DFT results

We ran r²SCAN on CuGeAsTe in R3m and found that its a is 4.111 Å, its unit-cell parameter c is 20.12 Å, its density is 5.731 g/cm³, its mean nearest-neighbour distance is 2.438 Å and its avg. distance from Ge to its 4 NNs is 2.574 Å.
When alpha-cristobalite germanium dioxide in No. 92 is calculated with r²SCAN, the atomic volume is 14.7 A^3/atom. Experimentally, GeO2 (P42/mnm) has a volume of 9.23 Å³/atom (diffraction).
When LuNi4Sb2Y in No. 164 (2/2 SL) is calculated with GGA-PBEsol, the electronic density of states near the Fermi level (within about 0.4 eV) is 0.622 states/eV per atom.
When CNbTi in No. 164 (4/4 SL) is calculated with GGA-PBEsol, the electronic density of states near the Fermi level (within about 0.4 eV) is 0.748 states/eV per atom.
We ran GGA-PBEsol on BiCaHZn in No. 156 and found that its me* is 0.21 m_e.
We ran GGA-PBEsol on FeRuV2 in No. 123 (1/1 SL) and found that its density is 8.642 g/cm³, its mean nearest-neighbour distance is 2.528 Å, its a is 4.117 Å, its unit-cell parameter c is 2.934 Å, its avg. distance from Ru to its 8 NNs is 2.528 Å and its avg. distance from Fe to its 8 NNs is 2.528 Å.
When Ti4V in No. 87 is calculated with PET-MAD-S 1.6 (machine-learned potential) (remark: doubtful: it relaxed to a cell whose proportions differ from the given one's by over 8%), the atomic volume is 16.5 A^3/atom.
When cubic perovskite strontium metasilicate is calculated with DFT-LDA, the lowest photon energy hν with α ≥ 10 μm⁻¹ is 6.895 eV, the spectral reflectance at 589 nm is 11.47 %, the optical constant n at 589 nm is 2.025, the k (589 nm) is 0.000, the optical constant n at 193 nm is 2.346 and the k (193 nm) is 0.104. In the lab, SrSiO3 (monoclinic) shows a refractive index of 1.599 (at 589 nm, smaller of two listed indices).
When C2CuRb in No. 131 is calculated with mBJ, the lowest photon energy hν with α ≥ 10 μm⁻¹ is 2.896 eV, the spectral reflectance at 589 nm is 11.43 %, the optical constant n at 589 nm is 2.022, the k (589 nm) is 0.000, the optical constant n at 193 nm is 1.477 and the k (193 nm) is 0.380.
We ran PET-OMAD-S (machine-learned potential) on Ir2V in No. 12 and found that its Hill shear modulus is 135.4 GPa, its VRH Young's modulus is 354.5 GPa, its frequency of the highest optical mode at Γ in the computed cell is 293.7 cm^-1, its VRH Poisson's ratio is 0.309, its longitudinal wave velocity of the polycrystalline aggregate is 5.254 km s⁻¹ and its transverse acoustic velocity vT in polycrystalline form is 2.761 km s⁻¹.
We ran GGA-PBEsol on EuGeZn in No. 194 and found that its density is 7.506 g/cm³, its mean nearest-neighbour distance is 2.708 Å, its a is 4.268 Å, its unit-cell parameter c is 8.131 Å and its avg. distance from Ge to its 3 NNs is 2.464 Å. In experiments on it, a = 4.37, c = 8.599 Å (hexagonal ZrBeSi-type, single crystal, 300 K, synchrotron single-crystal XRD).
We ran r²SCAN on Pb2S4SeSn4Te in No. 8 (2/2 SL) and found that its avg. distance from Se to its 6 NNs is 3.058 Å and its avg. distance from Te to its 6 NNs is 3.155 Å.
When BaCuO3Sr in No. 59 (2/2 SL) is calculated with GGA-PBEsol, the formation energy per atom is -2.10 eV atom⁻¹.
When AlGaHf2In2Ti2 in No. 25 (2/2 SL) is calculated with r²SCAN, the density is 8.700 g/cm³, the mean nearest-neighbour distance is 2.851 Å, the a is 2.979 Å, the cell length b is 11.89 Å, the unit-cell parameter c is 8.395 Å and the avg. distance from Al to its 12 NNs is 2.895 Å.
When TlAgSe in P4/nmm is calculated with r²SCAN, the median optical transition energy is 3.105 eV.
We ran r²SCAN on chalcopyrite ZnSnAs2 in I-42d and found that its directionally averaged hole effective mass (harmonic mean) is 0.061 m_e. In the lab, it shows a hole mass of 0.5 m_e (preliminary value).
When Cr10MoW in No. 47 (1/1 SL) is calculated with GGA-PBEsol, the atomic volume is 11.9 A^3/atom.
When AgCu2 in No. 63 is calculated with EAM (force field) (remark: doubtful: it relaxed to a cell whose proportions differ from the given one's by over 8%), the atomic volume is 14.0 A^3/atom.
When CsGdS2 in R-3m is calculated with GGA-PBEsol, the formation energy per atom is -1.90 eV atom⁻¹.
When CoMnPt2 in No. 123 is calculated with GGA-PBEsol (remark: not the ground state), the magnetization M is 1.30 μ_B/atom.
We ran revM06 on SeTeZn2 in No. 122 and found that its calculated E_gap is 3.62 eV. In the lab, ZnSe0.5Te0.5 (alloy, F-43m) shows a band gap of 2.12 eV.
When CeS4Zr in No. 129 (2/2 SL) is calculated with HSE, the lowest photon energy hν with α ≥ 10 μm⁻¹ is 2.107 eV, the spectral reflectance at 589 nm is 41.34 %, the optical constant n at 589 nm is 4.554, the k (589 nm) is 0.456, the optical constant n at 193 nm is 1.949 and the k (193 nm) is 1.857.
When 1T-platinum diselenide is calculated with rev-vdW-DF2, the atomic volume is 20.6 A^3/atom. Experimentally, PtSe2 (P-3m1) has a volume of 20.18 Å³/atom (diffraction).
When TiIr2 in C2/m is calculated with GGA-PBEsol, the atomic volume is 14.3 A^3/atom.
When Nb5Ta in No. 164 is calculated with RPA@r2SCAN, the formation energy per atom is -0.01 eV atom⁻¹.
When InMg2Rh3 in No. 123 is calculated with rMS-RPBEl, the electronic density of states near the Fermi level (within about 0.4 eV) is 0.460 states/eV per atom.
We ran HSE on CaLaTe2 in No. 123 and found that its electronic density of states near the Fermi level (within about 0.4 eV) is 0.324 states/eV per atom.
We ran LAK on MoReS2SeTe in No. 156 (1/1 SL) and found that its electronic density of states near the Fermi level (within about 0.4 eV) is 0.346 states/eV per atom.
We ran GGA-PBEsol on CeO4Sn in No. 129 (2/2 SL) and found that its calculated E_gap is 0.81 eV.
We ran optB88-vdW on CaSSeY in No. 123 (1/1 SL) and found that its electronic density of states near the Fermi level (within about 0.4 eV) is 0.301 states/eV per atom.
When Mo2Re2TaTi in No. 44 (1/1 SL) is calculated with r²SCAN, the avg. distance from Mo to its 6 NNs is 2.592 Å.
When Al3Ru2 in No. 139 is calculated with PET-OMat-S (machine-learned potential), the formation energy per atom is -0.68 eV atom⁻¹.